DFT results

* TaCo<sub>5</sub> (space group C2/m, monoclinic): HSE06 N(E) within ~0.2 eV of E<sub>F</sub> 0.269 states/eV per atom, spin polarization ratio near the Fermi energy 47.22 %, largest local spin magnetic moment μ<sub>spin</sub> 2.202 μB
* LaRuOsSi<sub>2</sub> (space group I-4m2, tetragonal): TPSS (remark: doubtful: it includes the strain energy of another functional's geometry) ΔH<sub>f</sub> -0.8 eV per atom
* UMo<sub>4</sub>C<sub>4</sub> (space group I4/m, tetragonal): PBEsol calculated density 10.42 g cm⁻³, mean distance to the closest neighbouring atom 2.130 Å, cell parameter a 8.330 Å, c-axis length 3.077 Å, mean bond length between the Mo site and its 4 nearest neighbours 2.094 Å
* Ca<sub>2</sub>Sc<sub>3</sub>Se<sub>6</sub> (space group C2/m, monoclinic): r²SCAN+D3(BJ)-ATM ΔH<sub>f</sub> -2.1 eV per atom
* Ag<sub>4</sub>Al<sub>5</sub> (space group P-1, triclinic): BEEF-vdW calculated band-gap energy 0.0 eV
* ZnSiN<sub>2</sub> (space group R3m, rhombohedral), on the lattice of ZnGeN2: PBEsol min. optical phonon freq. at Γ (imag. as negative) 169.0 cm-1
* AgBC<sub>4</sub>As<sub>4</sub> (space group P-43m, cubic): HSE06 ΔH<sub>f</sub> 1.3 eV per atom
* C26H18Se2 (space group P-1), at 0.5 GPa: rVV10 (remark: doubtful: the cell isn't fully relaxed) effective mass of electrons 7.14 m_0
* KAlSeS (space group P-1, triclinic), P-1 order with 71% unlike pairs: HSE06 mean atomic volume 29 A^3/atom
* MgPbSe<sub>2</sub> (space group C2/m, monoclinic): r2SCAN cell parameter a 13.63 Å, cell length b 4.105 Å, c-axis length 7.295 Å, calculated density 6.450 g cm⁻³, mean distance to the closest neighbouring atom 2.846 Å, β angle of the conventional unit cell 100.8 °
* stannite Cu<sub>2</sub>CdSiTe<sub>4</sub> (space group I-42m, tetragonal), -1.2% biaxial strain in the (110) plane: PBEsol calculated minimum vertical band gap 0.368 eV
* rutile NbO<sub>2</sub>: HISS mean atomic volume 12 A^3/atom [experimental value: NbO2 (I41/a): volume = 11.69 Å³/atom (diffraction)]
* Ru<sub>9</sub>Ni (space group P-6m2, hexagonal), -2.4% biaxial strain in the (0001) plane: r2SCAN cell parameter a 2.635 Å, c-axis length 21.38 Å, calculated density 12.51 g cm⁻³, mean distance to the closest neighbouring atom 2.610 Å, smallest first-neighbour distance of nickel 2.567 Å, distance from Ni to its farthest first-shell neighbor 2.635 Å
* ZnY<sub>2</sub>GeN<sub>4</sub> (space group I-42m, tetragonal): LDA ΔH<sub>f</sub> -1.1 eV per atom
* HgCdSTe (space group R3m, rhombohedral), +2% biaxial strain in the (0001) plane, other dimensions held: PET-OMat-S (machine-learned potential) min. optical phonon freq. at Γ (imag. as negative) 19.92 cm-1
* WTiSSe<sub>3</sub> (space group C2/m, monoclinic): BEEF-vdW N(E) within ~0.4 eV of E<sub>F</sub> 0.574 states/eV per atom
* Si<sub>3</sub>GeC<sub>4</sub> (space group Amm2, orthorhombic), at 3 GPa: HSE06 calculated minimum vertical band gap 3.566 eV
* NiGaSi<sub>2</sub>O<sub>6</sub> (space group R3, rhombohedral), R3 order with 50% unlike pairs: vdW-DF2 (remark: doubtful: it includes the strain energy of another functional's geometry) E<sub>rel</sub> (reference: R3 ordering, 100% unlike pairs) -142.6 meV atom⁻¹
* TaNiP (space group Pnma, orthorhombic): BEEF-vdW N(E) within ~0.4 eV of E<sub>F</sub> 0.340 states/eV per atom
* SnCd<sub>3</sub>STe<sub>3</sub> (space group P3m1, trigonal), -1.6% biaxial strain in the (11-20) plane: PBEsol strain energy 2.489 meV atom⁻¹, mean in-plane stress (negative in compression) -0.710 GPa
* BaSr<sub>2</sub>Mg<sub>3</sub>O<sub>6</sub> (space group C2, monoclinic), +4.5% shear strain between [100] and [010]: PET-OMat-S+D3(BJ) (machine-learned potential) strain energy 3.884 meV atom⁻¹, shear stress τ 1.720 GPa
* NbAu4 (space group I4/mmm): r2SCAN N(E) within ~0.2 eV of E<sub>F</sub> 0.467 states/eV per atom
* Cd<sub>2</sub>BiSbO<sub>6</sub> (space group R-3, rhombohedral), on the lattice of Zn2BiSbO6: r2SCAN threshold energy for strong absorption (10 per micrometer) 3.498 eV, optical reflectivity at a wavelength of 589 nm 15.06 %, optical constant n at 589 nm 2.268, extinction coefficient at 589 nm 0.000, optical constant n at 193 nm 2.052, extinction coefficient at 193 nm 0.893
* cinnabar-type CdTe: PET-MAD-S 1.6+D3(BJ) (machine-learned potential) mean atomic volume 31 A^3/atom [experimental value: CdTe (F-43m): volume = 34.01 Å³/atom (diffraction)]
* La<sub>2</sub>ScAlO<sub>6</sub> (space group P-6m2, hexagonal): PBEsol mean atomic volume 17 A^3/atom
* Hf<sub>2</sub>Cu<sub>2</sub>GaSiAs<sub>2</sub> (space group P-4m2, tetragonal): r2SCAN mean atomic volume 16 A^3/atom
* TiAu<sub>2</sub> (space group I4/mmm, tetragonal), +2.4% shear strain between [100] and [001]: TM N(E) within ~0.2 eV of E<sub>F</sub> 0.503 states/eV per atom, ⟨v<sub>F</sub>⟩ 2.669 10⁵ m/s, spin polarization ratio near the Fermi energy 41.56 %, largest local spin magnetic moment μ<sub>spin</sub> 0.315 μB, strain energy 2.554 meV atom⁻¹, shear stress τ 2.085 GPa
* MgFe2Pd9 (space group I4/mmm), I4/mmm order with 56% unlike pairs: EAM (force field) energy relative to the P4/mmm ordering 6.769 meV atom⁻¹
* NbIr<sub>2</sub>Fe (space group Cmcm, orthorhombic): MVS magnetic moment 0.6 Bohr magnetons per atom
* LaPdAs (space group I4<sub>1</sub>md, tetragonal): r2SCAN VRH shear modulus G 35.78 GPa, aggregate Young's modulus Y (VRH) 95.94 GPa, C<sub>11</sub> 151.9 GPa, C<sub>12</sub> 67.55 GPa, C<sub>13</sub> 71.99 GPa, C<sub>33</sub> 179.6 GPa
* Fe<sub>2</sub>CoMn<sub>3</sub>Ni<sub>2</sub> (space group R3m, rhombohedral): PBEsol (remark: doubtful) mean atomic volume 10 A^3/atom
* CoCuIn (space group I4mm, tetragonal), at 8 GPa: PBEsol+SOC N(E) within ~0.2 eV of E<sub>F</sub> 0.638 states/eV per atom